DFT results

Task: estimate the HISS result for a neutral O self-interstitial in CaH<sub>2</sub>O<sub>2</sub> (space group P-3m1) (supercell size: 45 atoms).
Answer: computed largest E<sub>g</sub> near the Fermi energy 6.732 eV and computed energy of the lowest unoccupied state relative to the highest occupied state 6.732 eV

Task: estimate the PBEsol result for K substituting for Ba (6-fold site) in Ba2Ca2PBiO (space group I4mm) (1 in 10).
Answer: computed largest E<sub>g</sub> near the Fermi energy 0.369 eV and computed energy of the lowest unoccupied state relative to the highest occupied state 0.000 eV

Q: What does r²SCAN give for cubic double perovskite strontium gallium tantalate?
A: The computed largest E<sub>g</sub> near the Fermi energy is 4.513 eV and the computed energy of the lowest unoccupied state relative to the highest occupied state is 4.513 eV.

Q: What does HSE06 give for KTlS (space group P21/m)?
A: The computed largest E<sub>g</sub> near the Fermi energy is 2.210 eV and the computed energy of the lowest unoccupied state relative to the highest occupied state is 2.210 eV.

Task: estimate the HSE06 result for substitutional P on the Te site in RuSeTe (space group P2<sub>1</sub>/c) (1 out of 8).
Answer: computed largest E<sub>g</sub> near the Fermi energy 1.133 eV and computed energy of the lowest unoccupied state relative to the highest occupied state 0.000 eV

Q: What does HSE06 give for Ga<sub>2</sub>AsSb (space group I-42d)?
A: The computed largest E<sub>g</sub> near the Fermi energy is 0.940 eV and the computed energy of the lowest unoccupied state relative to the highest occupied state is 0.940 eV.
In the lab, GaAs0.5Sb0.5 (alloy, F-43m) shows a band gap of 0.81 eV.

Task: estimate the r2SCANh result for substitutional Pb on the Ge site in chalcopyrite ZGP (space group I-42d) (25% Pb substitution).
Answer: computed largest E<sub>g</sub> near the Fermi energy 1.476 eV and computed energy of the lowest unoccupied state relative to the highest occupied state 1.476 eV
When undoped ZnGeP2 (chalcopyrite, I-42d) is measured, the band gap is 2.2 eV (0 K, direct).

Task: estimate the HSE06 result for substitutional Bi on the Mg site in rocksaline MgMoN<sub>2</sub> (1 out of 8).
Answer: computed largest E<sub>g</sub> near the Fermi energy 0.936 eV and computed energy of the lowest unoccupied state relative to the highest occupied state 0.000 eV

Task: estimate the r2SCAN+rVV10 result for SnGe<sub>2</sub>Si<sub>13</sub> (space group Cm).
Answer: computed largest E<sub>g</sub> near the Fermi energy 0.275 eV and computed energy of the lowest unoccupied state relative to the highest occupied state 0.275 eV

Q: What does r2SCANh give for zinc blende mercuric sulfide?
A: The computed largest E<sub>g</sub> near the Fermi energy is 0.321 eV and the computed energy of the lowest unoccupied state relative to the highest occupied state is 0.321 eV.
Experiment gives HgS (F-43m) an optical gap of 0.54 eV (film, absorption edge from transmission and reflection).

Task: estimate the LDA result for BaLa<sub>2</sub>O<sub>4</sub> (space group Cmcm).
Answer: computed largest E<sub>g</sub> near the Fermi energy 2.521 eV and computed energy of the lowest unoccupied state relative to the highest occupied state 2.521 eV

Task: estimate the ωB97X result for Ga<sub>2</sub>Al<sub>2</sub>P<sub>3</sub>Sb (space group P3m1).
Answer: computed largest E<sub>g</sub> near the Fermi energy 4.780 eV and computed energy of the lowest unoccupied state relative to the highest occupied state 4.780 eV

Q: What does HSE06 give for a neutral vacancy on the N sublattice (next to 2 Al) in InAl<sub>2</sub>N<sub>3</sub> (space group Imm2) (supercell size: 54 atoms)?
A: The computed largest E<sub>g</sub> near the Fermi energy is 1.814 eV, the computed energy of the lowest unoccupied state relative to the highest occupied state is 0.566 eV, the total spin magnetic moment of the cell is 1 μ_B and the largest single-site spin moment (m<sub>max</sub>) is 0.043 μ_B.

Task: estimate the r2SCAN50 result for MgCd<sub>2</sub>Zn<sub>3</sub>Te<sub>6</sub> (space group Pmm2).
Answer: computed largest E<sub>g</sub> near the Fermi energy 4.421 eV and computed energy of the lowest unoccupied state relative to the highest occupied state 4.421 eV

Q: What does DD-RSH-CAM give for Ca<sub>4</sub>Hf<sub>4</sub>O<sub>11</sub> (space group Pm)?
A: The computed largest E<sub>g</sub> near the Fermi energy is 3.729 eV and the computed energy of the lowest unoccupied state relative to the highest occupied state is 2.090 eV.

Q: What does HSEsol give for neutral vanadium on the Te site in Cu<sub>3</sub>VS<sub>2</sub>Te<sub>2</sub> (space group Cmm2) (supercell size: 32 atoms)?
A: The computed largest E<sub>g</sub> near the Fermi energy is 0.866 eV, the computed energy of the lowest unoccupied state relative to the highest occupied state is 0.866 eV, the total spin magnetic moment of the cell is 5 μ_B and the largest single-site spin moment (m<sub>max</sub>) is 3.177 μ_B.